Computed values

Task: estimate the PBEsol result for Sn₅SiC₄ (space group Cm).
Answer: average volume per atom 17.0 Å³ per atom

Task: estimate the GFN1-xTB (tight binding) result for TiMo₂TaSe₈ (space group P6̄m2) (remark: doubtful: it relaxed to a cell whose proportions differ from the given one's by over 8%).
Answer: average volume per atom 19.6 Å³ per atom

In the lab, NaScO2 (R-3m) shows a volume of 11.77 Å³/atom (diffraction).
Q: What does r2SCAN give for O3-NaScO₂ (space group R3̄m)?
A: The average volume per atom is 11.7 Å³ per atom.

Task: estimate the MACE-MPA-0 (machine-learned potential) result for MgBeSnPbAs4 (space group C2) (C2 order).
Answer: average volume per atom 26.0 Å³ per atom

Task: estimate the rev-vdW-DF2 result for YInCl₆ (space group C2/c).
Answer: average volume per atom 28.0 Å³ per atom

Q: What does r2SCAN give for Y₃LuS₄Te₂ (space group P1̄) (36% unlike-species pairs, P1̄ ordering)?
A: The average volume per atom is 29.8 Å³ per atom.

Task: estimate the PBEsol result for Li₂PbGeSe₄ (space group I4̄2m).
Answer: average volume per atom 23.2 Å³ per atom

Q: What does r2SCAN give for YNiAl₃ (space group Pnma) (-0.75% uniaxial deformation along [010])?
A: The average volume per atom is 17.3 Å³ per atom.

Q: What does HSE06 give for Rh2Mg2Sn (space group P-3m1)?
A: The average volume per atom is 18.2 Å³ per atom.

As measured, unstrained C10H18Br2N4S2Sn (P-1) has a volume of 11.75 Å³/atom (293 K, diffraction).
Task: estimate the PET-MAD-S 1.6+D3(BJ) (machine-learned potential) result for C10H18Br2N4S2Sn (space group P-1) (-1.2% uniaxial strain along [010]).
Answer: average volume per atom 11.2 Å³ per atom

Q: What does PBEsol give for Zr₃W₃C₅ (space group Cm) ((001) in-plane biaxial strain of +2%)?
A: The average volume per atom is 12.5 Å³ per atom.

Q: What does PBEsol give for Co2Cu5Ni5 (space group C2/m) (+0.75% biaxial strain in the (001) plane)?
A: The average volume per atom is 10.8 Å³ per atom.

Experimentally, unstrained TaSi2 (P6422) has a volume of 14.47 Å³/atom (diffraction).
Q: What does AM05 give for C40 TaSi2 (space group P6422) (-1% uniaxial strain along [11-20])?
A: The average volume per atom is 14.1 Å³ per atom.

Task: estimate the PBEsol result for Ba₂GaSe (space group Cmcm).
Answer: average volume per atom 35.8 Å³ per atom

Task: estimate the r2SCAN result for Cu₈Ga (space group I4/mmm).
Answer: average volume per atom 11.8 Å³ per atom

Q: What does r2SCAN give for AgSn2Sb (space group R-3m) (-1.5% biaxial strain in the (0001) plane)?
A: The average volume per atom is 26.1 Å³ per atom.

In the lab, C14H8Se2 (P21/c) at ambient pressure shows a volume of 12.07 Å³/atom (298 K, diffraction).
Task: estimate the rVV10 result for C₁₄H₈Se₂ (space group P2₁/c) (external pressure of 3 GPa).
Answer: average volume per atom 10.0 Å³ per atom

Q: What does MACE-MPA-0 (machine-learned potential) give for Fe₃Co₂Al₃ (space group R3m) (external pressure of 12 GPa)?
A: The average volume per atom is 11.1 Å³ per atom.

Task: estimate the PBEsol result for La₅SbBi₄ (space group I4/m) (-2% uniaxial deformation along [001]).
Answer: average volume per atom 34.3 Å³ per atom

Task: estimate the PBEsol result for InAl₂P₃ (space group Imm2).
Answer: average volume per atom 21.9 Å³ per atom

Q: What does r2SCAN give for CaCuOS (space group P4/nmm)?
A: The average volume per atom is 18.3 Å³ per atom.

Task: estimate the r2SCAN result for KTlZn2Bi2 (space group P-3m1).
Answer: average volume per atom 32.2 Å³ per atom

Task: estimate the PBEsol result for vanadium(IV) sulfide (space group Fd3̄m).
Answer: average volume per atom 16.0 Å³ per atom

Task: estimate the PBEsol result for CaRhO6Br (space group P312) (-2.4% biaxial strain in the (0001) plane).
Answer: average volume per atom 12.2 Å³ per atom